According to r2SCAN+U, monoclinic Na₂Ni₃O₆ (C2/m) has a volume of 10.4 Å³/atom.
At the PBE level, CsBSe3 (P21/c) shows a volume of 31.2 Å³/atom. Experiment gives it a volume of 28.56 Å³/atom (diffraction).
According to r2SCAN, double perovskite cesium sodium yttrium fluoride has a volume of 18.4 Å³/atom.
At the r2SCAN+rVV10 level, orthorhombic K₂LiInP₂ (Ibam) shows a volume of 24.8 Å³/atom.
At the r2SCAN level, ScHfAsTe (R3m) shows a volume of 22.1 Å³/atom.
At the PBE level, rhombohedral Cu₃FeS₈ (R3̄) shows a volume of 15.5 Å³/atom.
At the r2SCAN+U level, monoclinic MnPdF₄ (P2₁/c) shows a volume of 12.3 Å³/atom.
At the r2SCAN+rVV10 level, RbKIn2Se4 (P4/mcc) shows a volume of 28.8 Å³/atom.